How well do first-principles methods describe Hg(OH)F (P212121)?

Volume. In the lab it is 12.59 Å³/atom (diffraction). Calculations give 12.59 Å³/atom with r²SCAN+D4, 13.5 Å³/atom with DFT-HSE06, 12.39 Å³/atom with r²SCAN+rVV10 and 12.77 Å³/atom with DFT-r2SCAN.